NbW2S4 (C2/m, No. 12) was studied in optB88-vdW, where its density of electronic states g(E) within roughly 0.2 eV on either side of the Fermi level equals 0.481 states/eV per atom. Within hybrid DFT (HSE06), FeNi2Se4 (C2/m, No. 12) (remark: doubtful) is found to have a highest spin magnetic moment among all atomic sites of 3.649 μB. Within DFT (r2SCAN), Rb3NbSeTe3 (R3m, No. 160) ((0001) in-plane biaxial strain of +2.4%) (remark: without LO-TO splitting) is found to have an ω_max(Γ) of 318 cm⁻¹. ZrNbSn2Sb2 (P4mm, No. 99) (at the lattice parameters of ZrNbGe2Sb2) was studied in DFT (PBEsol) (remark: without LO-TO splitting), where its ω_max(Γ) equals 285 cm⁻¹. Within DFT-LDA, Zn2LaS3 (P-3m1) is found to have an atomic volume of 18.2 Å3/atom. V4Co4SiGe3 (P-43m) (at 16 GPa) was studied in SevenNet-0 (machine-learned potential) (remark: without LO-TO splitting), where its ω_max(Γ) equals 361 cm⁻¹. Within PBEsol on HSE06 bands with spin–orbit coupling, Ag2CaSnS4 (I-42m, No. 121) (remark: doubtful) is found to have an isotropically averaged electron mobility μe at 300 K of 179.6 cm²/Vs, an ab-plane electron mobility μe at T = 300 K of 179.8 cm²/Vs, a c-axis component of the electron mobility tensor at 300 K of 179.2 cm²/Vs, a directionally averaged hole mobility at 300 K of 12.88 cm²/Vs, a hole mobility in the ab plane at 300 K of 13.66 cm²/Vs and an out-of-plane (c-axis) hole mobility at 300 K of 11.32 cm²/Vs. YZrN2 (R-3m, No. 166) was studied in DFT (PBEsol), where its atomic volume equals 12.8 Å3/atom. Au2In2Se3S (Pm, No. 6) was studied in r2SCAN+D3(BJ), where its calculated minimum direct band gap equals 2.022 eV. Within DFT (PBEsol), InSbO3 (R3m, No. 160) (under 4.5 GPa pressure) (remark: without LO-TO splitting) is found to have an ω_max(Γ) of 697 cm⁻¹. NbPt3S8 (P-3m1, No. 164) was studied in BEEF-vdW (remark: doubtful: it relaxed to a cell whose proportions differ from the given one's by over 8%), where its ΔEf equals -0.45 eV atom⁻¹. Ca2CrSbO6 (C2/m, No. 12) was studied in hybrid DFT (HSE06), where its net magnetization equals 0.30 μB/atom. When Ca2CrSbO6 (P21/c) is measured, the saturation moment per atom is 0.236 μB (powder, 5 K, magnetometry). SrMg2Ag4 (I4/mmm, No. 139) was studied in DFT (r2SCAN), where its a equals 7.235 Å, its unit cell dimension c equals 5.692 Å, its theoretical density equals 6.328 g cm⁻³ and its mean distance to the closest neighbouring atom equals 2.859 Å. Within r2SCAN+SOC, Ca2IrRhN2 (Pmmm, No. 47) (at the lattice parameters of Sr2IrRhN2) is found to have a calculated VBM–CBM gap of 0.00 eV. Mg2Cd2HgTe5 (R3m, No. 160) ((0001) in-plane biaxial strain of -2.4%) was studied in DFT (PBEsol), where its lowest zone-centre optic mode frequency (negative when imaginary) equals 16.75 cm⁻¹. PbCdSe2 (R3m, No. 160) was studied in rVV10, where its lowest zone-centre optic mode frequency (negative when imaginary) equals 25.30 cm⁻¹. InAlP2 (I-42d, No. 122) ((001) in-plane biaxial strain of +3%) was studied in LAK, where its energy difference ΔE with respect to the unstrained lattice equals 15.38 meV/atom and its average in-plane stress (tensile positive) equals 3.444 GPa. Within DFT (r2SCAN), Ag2SnSSe2 (Cmc21) is found to have a calculated VBM–CBM gap of 0.26 eV. Within DD-PBE0, RbNaIn2Br4 (P2/m, No. 10) (at the lattice parameters of KNaIn2Br4) is found to have a calculated VBM–CBM gap of 3.68 eV. Within DFT (r2SCAN), Na2AcYTeS3 (Pm) is found to have an atomic volume of 27.1 Å3/atom. Pd2PtSn (P4/mmm, No. 123) ((001) in-plane biaxial strain of -1.5%) was studied in HISS, where its calculated VBM–CBM gap equals 0.00 eV. Ba4Zn2BiAsSb2 (Pm, No. 6) was studied in DFT (r2SCAN) (remark: without LO-TO splitting), where its ω_max(Γ) equals 185 cm⁻¹. Ti4Pt (R-3m, No. 166) (at the lattice parameters of V4Pt) was studied in DFT (r2SCAN) (remark: without LO-TO splitting), where its ω_max(Γ) equals 324 cm⁻¹. Within HISS, Hf2RhAu3 (P4mm) (+1% uniaxial strain along [110]) is found to have an atomic volume of 17.8 Å3/atom.